Compound; Space group; Case; Theory; Remark; top zone-centre optical mode [cm^-1]; expt.
Au₆P₃Te₂Se; Cm; -; DFT (PBEsol); without LO-TO splitting; 293; -
wurtzite indium(III) nitride; P6₃mc; uniaxial [112̄0] strain of -0.8%; vdW-DF2; without LO-TO splitting; 506; InN (F-43m): highest zone-centre phonon 457 cm⁻¹ (film, Raman scattering)
AlCo₃Mn₂; Cmmm; +2.25% isotropic strain within the (100) plane; MACE-MPA-0 (machine-learned potential); without LO-TO splitting; 358; -
PdTe2; P-3m1; +2% uniaxial strain along [11-20]; rev-vdW-DF2; without LO-TO splitting; 177; -
ScTaO4; Cmmm; -; hybrid DFT (HSE06); without LO-TO splitting; 835; -
MgS (magnesium sulphide); R3m; -; DFT (PBEsol); without LO-TO splitting; 390; MgS (Fm-3m): highest zone-centre phonon 240 cm⁻¹ (infrared spectroscopy)
CuCrTe₄; P2/m; -; PET-OMat-S (machine-learned potential); without LO-TO splitting; 224; -
PbNi₄Sc; Cmmm; -; BEEF-vdW; without LO-TO splitting; 310; -
CdBe3S4; R3m; at 0.5 GPa; DFT (PBEsol); without LO-TO splitting; 644; -
ThSi2-type YSi2; I41/amd; -3% uniaxial strain along [100]; DFT (PBEsol); without LO-TO splitting; 451; -
PtTa₃B₄; Pmmm; -; DFT (PBEsol); without LO-TO splitting; 743; -
IrY₂Si; Amm2; uniaxial [001] strain of +1%; PET-OMat-S (machine-learned potential); without LO-TO splitting; 312; -
LaYV2O8; I-4m2; at 9 GPa; DFT (r2SCAN); without LO-TO splitting; 956; -
KLaF₄ (potassium lanthanum fluoride); P4/mmm; -; DFT (PBEsol); without LO-TO splitting; 367; -
MoFr₂OI₅; I4mm; -; DFT (PBEsol); "not the ground state; without LO-TO splitting"; 963; -
GaAl3P2As2; Pmm2; at 4.5 GPa; DFT (r2SCAN); without LO-TO splitting; 470; -
NiFeLaSi₂; I4̄m2; -; MACE-MPA-0 (machine-learned potential); without LO-TO splitting; 327; -
ZrIrCuIn; F-43m; -; MACE-MPA-0 (machine-learned potential); without LO-TO splitting; 166; -
Ca₂MgF₆; P3̄1m; +3% [0001] uniaxial strain, lateral dimensions fixed; DFT (r2SCAN); without LO-TO splitting; 420; -
LaCoZnGa2; I-4m2; -; DFT (r2SCAN); without LO-TO splitting; 216; -
CuMoV₂; P4/mmm; -; hybrid DFT (HSE06); without LO-TO splitting; 299; -
Zn₄MoZr; F4̄3m; +1% isotropic strain within the (111) plane; hybrid DFT (HSE06); without LO-TO splitting; 315; -
NiPtSe₄; C2/m; lattice parameters set to PtNiS₄ values; rVV10; without LO-TO splitting; 276; -
RhLuH₆; R3̄m; lattice parameters set to LaRhH₆ values; DFT (PBEsol); without LO-TO splitting; 1950; -
NiHfSrAs₂; I4̄m2; -; DFT (PBEsol); without LO-TO splitting; 247; -
WCrSr₂O₆; I4/m; -; DFT (r2SCAN); without LO-TO splitting; 829; -
InHf₂N; P6₃/mmc; +3% isotropic strain within the (112̄0) plane; PET-MAD-S 1.6 (machine-learned potential); without LO-TO splitting; 528; -
rock-salt magnesia; -; -; DFT (r2SCAN); without LO-TO splitting; 407; highest zone-centre phonon 396 cm⁻¹ (rocksalt, single crystal, 300 K, infrared spectroscopic ellipsometry)
TaNbW2; Fm-3m; -; PET-OMAD-S (machine-learned potential); without LO-TO splitting; 227; -
BaY2O2; I4/mmm; -; MACE-MPA-0 (machine-learned potential); without LO-TO splitting; 429; -
AlCo₄Nb; F4̄3m; uniaxial [001] strain of -0.75%; DFT (r2SCAN); without LO-TO splitting; 401; -
Zn₄GeSe₅; I4; -; DFT (r2SCAN); without LO-TO splitting; 197; -